Calculated properties

DFT-PBEsol gives S incorporated on the O sublattice in Rb2CdSe2O6 (space group R-3m, no. 166) (1 of 24 replaced) a calculated maximum gap around the Fermi energy of 3.407 eV and a calculated electronic gap between occupied and empty levels of 3.407 eV. In experiments on undoped Rb2CdSe2O6 (R-3m), the band gap is 4.75 eV (powder, UV-vis diffuse reflectance).
DFT-r2SCAN gives vanadium incorporated on the Zn sublattice in gahnite (ZnAl2O4) (1 of 8 replaced) a calculated maximum gap around the Fermi energy of 3.284 eV.
DD-r2SCANH predicts that In incorporated on the Sn sublattice in NiSnF6 (space group R-3, no. 148) (1 of 4 replaced) has a calculated maximum gap around the Fermi energy of 5.922 eV, a calculated electronic gap between occupied and empty levels of 0.000 eV, a total magnetic moment per cell of 9 μB and a largest on-site spin moment of 2.070 μB.
HSE06+D3(BJ) predicts that a neutral Se antisite on the S site (next to 3 Ga) in In2Ga2SSe3 (space group Pm, no. 6) (simulation box of 32 atoms) has a calculated maximum gap around the Fermi energy of 1.504 eV and a calculated electronic gap between occupied and empty levels of 1.504 eV.
r2SCAN+rVV10 gives a neutral O vacancy (4-fold site) in In6ReO12 (space group R-3, no. 148) (simulation box of 38 atoms) a calculated maximum gap around the Fermi energy of 0.706 eV and a calculated electronic gap between occupied and empty levels of 0.552 eV.
DFT-HSE06 predicts that P incorporated on the S sublattice in Cd4MnS4Se (space group I-4, no. 82) (8.33% P substitution) has a calculated maximum gap around the Fermi energy of 0.889 eV, a calculated electronic gap between occupied and empty levels of 0.640 eV, a total magnetic moment per cell of 14 μB and a largest on-site spin moment of 4.461 μB.
r2SCAN+D3(BJ) gives Ag substituting for Sr in Sr2SnO4 (space group Cmce) (1 in 8) a calculated maximum gap around the Fermi energy of 2.292 eV and a calculated electronic gap between occupied and empty levels of 0.663 eV. When undoped Sr2SnO4 (Cmce) is measured, the optical gap is 4.6 eV (roughly, at an unstated temperature, by optical absorption).
DFT-HSE06 predicts that CuBiO2 (space group Immm) has a calculated maximum gap around the Fermi energy of 1.633 eV and a calculated electronic gap between occupied and empty levels of 1.633 eV.
HISS predicts that Si incorporated on the Bi sublattice in Li2AgBiCl6 (space group R3, no. 146) (1 of 4 replaced) (remark: doubtful) has a calculated maximum gap around the Fermi energy of 2.356 eV.
HSE06+D3(BJ) gives P substituting for Se (site 6 of 6) in InGa3TeSe3 (space group P1) (1 in 12) a calculated maximum gap around the Fermi energy of 0.415 eV and a calculated electronic gap between occupied and empty levels of 0.000 eV.
HISS gives Pb4Cd2SnTe7 (space group Cm) a calculated maximum gap around the Fermi energy of 0.560 eV and a calculated electronic gap between occupied and empty levels of 0.560 eV.
DFT-HSE06 gives the neutral Ca self-interstitial in CaMg2PAs (space group P3m1, no. 156) (simulation box of 30 atoms) a calculated maximum gap around the Fermi energy of 1.613 eV and a calculated electronic gap between occupied and empty levels of 0.000 eV.